When AlGaSb₂ in Pmn2₁, #31 is calculated with PBEsol+D3(BJ), the formation energy is -0.03 eV per atom.
We ran HSE on Pt₂Ta in I4/mmm, #139 and found that its formation energy is -0.94 eV per atom.
When Au₃C₆Li₂Na in R32, #155 is calculated with LDA, the formation energy is 0.51 eV per atom.
We ran LDA on Ga2AlPTe3 in Cm and found that its formation energy is -0.35 eV per atom.
We ran HSE on PdTa₄ in I4/mmm, #139 and found that its formation energy is -0.14 eV per atom.
We ran r2SCAN+SOC on BN₃Zr₄ in Pm3̄m, #221 and found that its formation energy is -1.67 eV per atom.
We ran HSE on Ni₃Rh in I4/mmm, #139 (remark: doubtful: the cell isn't fully relaxed) and found that its formation energy is -0.03 eV per atom.
We ran RPA@r2SCAN on STi₂ in P3̄m1, #164 and found that its formation energy is -1.04 eV per atom.
We ran r2SCAN+SOC on HfSi in Fm-3m and found that its formation energy is -0.61 eV per atom. As measured, HfSi (Pnma) has a formation enthalpy of -34 kcal/mol (298 K, listed as formation energy).
We ran HSE on Al₃CaZn in I4mm, #107 (remark: doubtful: it includes the strain energy of another functional's geometry) and found that its formation energy is -0.28 eV per atom.
When CaGeO₆Se in P312, #149 is calculated with HSE, the formation energy is -1.62 eV per atom.
We ran HSE on CuRbS in P6₃/mmc, #194 and found that its formation energy is -0.80 eV per atom.
We ran PET-OMat-S (machine-learned potential) on BeS (beryllium monosulfide) in P4₂/mnm, #136 and found that its formation energy is -1.03 eV per atom. When BeS (F-43m) is measured, the formation enthalpy is -233 kJ/mol (298 K, thermochemical tables).
When CdHg₂S₄Zn in R3m, #160 is calculated with GGA-PBEsol, the formation energy is -0.44 eV per atom.
When CdSc3N in Pm-3m is calculated with AM05, the formation energy is -1.04 eV per atom.
We ran SCAN on B₄MoY in P6/mmm, #191 and found that its formation energy is -0.52 eV per atom.